Calculated properties

Formula; Symmetry; Case; lab value; Functional; Remark; Result
ordered In0.25Ga0.75TlSe2; P3m1, No. 156; -; -; r²SCAN+D3(BJ); -; mean atomic volume 28.1 Å³/atom
Ca3Y; P4/mmm; -; -; HSE06; doubtful: it includes the strain energy of another functional's geometry; energy relative to the P4/nmm phase 56.75 meV per atom
Ag8Sn2Sb; C2/m, No. 12; -; -; PBEsol; -; electronic density of states near the Fermi level (within about 0.4 eV) 0.283 states/eV per atom
CuGeBi2; I-42d, No. 122; -; -; MACE-MPA-0 (machine-learned potential); -; lowest optical-branch frequency at the BZ center (negative for an imaginary mode) 26.73 1/cm
Ba2ZrS2Te2; I4/mmm, No. 139; -; -; mBEEF; -; direction-averaged hole mass mh (harmonic mean) 0.377 m_0
BaAuZn2Ge; I4mm, No. 107; -; -; MACE-MPA-0 (machine-learned potential); -; mean atomic volume 22.7 Å³/atom
ScInSeTe2; R3m, No. 160; -; -; GAM; doubtful: it includes the strain energy of another functional's geometry; total energy with respect to the R-3m configuration with 0% unlike-atom pairs 3.668 meV per atom
Ga2O3; P63/mmc, No. 194; -; Ga2O3 (β, C2/m): bulk modulus = 185 GPa (single crystal); BEEF-vdW; -; bulk modulus B 178 GPa
C3H6N8; P-1; +1% biaxial strain in the (001) plane; -; HISS; -; theoretical Eg 5.90 eV
Zr3PdNiCuAl3; P-6, No. 174; -; -; r2SCAN; -; "a-axis lattice constant 6.653 angstrom; c 3.913 angstrom; crystallographic density Dx 6.456 g/cm3; avg. NN distance rNN 2.599 angstrom; shortest Zr nearest-neighbour distance 2.708 angstrom; longest Zr–X distance (X = first-shell neighbor) 3.092 angstrom"
Fe2Pd3Pt2Ni; Amm2, No. 38; -1.5% uniaxial strain along [010]; -; PBEsol; doubtful; strain energy 2.690 meV per atom
Na2LiGaF6; Fm-3m, No. 225; -; -; PET-MAD-S 1.6 (machine-learned potential); -; mean atomic volume 11.2 Å³/atom
Pb2Cd3S3Se2; R3m, No. 160; -; -; HSE06; -; "crystallographic density Dx 5.452 g/cm3; avg. NN distance rNN 2.669 angstrom; a-axis lattice constant 4.304 angstrom; c 57.28 angstrom; average distance from the Pb site to its 4 nearest neighbors 2.866 angstrom"
CCl3F3Si; C2/m, No. 12; at 1.5 GPa; CCl3F3Si (C2/m) at ambient pressure: volume = 21.24 Å³/atom (diffraction); r²SCAN+rVV10; -; mean atomic volume 18.1 Å³/atom
Ni2Mo3O8; P63mc; +1% biaxial strain in the (0001) plane; -; PBEsol; doubtful: this method may have relaxed the cell to another structure than the given one; magnetic moment 0.30 μB/atom
CrCo3Sb4; P-3m1; spins up-up-down; -; HSE06; -; theoretical Eg 0.00 eV
Mg3Sc4Al; P4/mmm, No. 123; -; -; SCAN; doubtful: it includes the strain energy of another functional's geometry; formation energy -0.17 eV per atom
alpha-ThSi2-type LaSi2; -; -; -; LDA; -; mean atomic volume 20.6 Å³/atom
ordered Ba0.5Sr0.5Sn2; P2/m, No. 10; -; -; r2SCAN; -; electronic density of states near the Fermi level (within about 0.2 eV) 0.062 states/eV per atom
LaWO4; C2/c; -1% biaxial strain in the (010) plane; -; PBEsol; -; theoretical Eg 0.00 eV
CdMg5S6; P3m1, No. 156; -; -; HSEsol; -; mean atomic volume 22.7 Å³/atom
Ba3ZnP2O; P4/mmm; -; -; PBEsol; -; bulk modulus B 39 GPa
KNi2Sb2P2; Immm, No. 71; +3% shear strain between [010] and [001]; -; PBEsol; -; "electronic density of states near the Fermi level (within about 0.2 eV) 0.412 states/eV per atom; strain energy 1.170 meV per atom; shear stress component 0.508 GPa"
Ti2AlC MAX phase; P63/mmc, No. 194; -3% uniaxial strain along [1-100], other dimensions held; -; r2SCAN; -; "electronic density of states near the Fermi level (within about 0.2 eV) 0.338 states/eV per atom; strain energy 13.36 meV per atom; σ_uniaxial (tensile > 0) -10.56 GPa"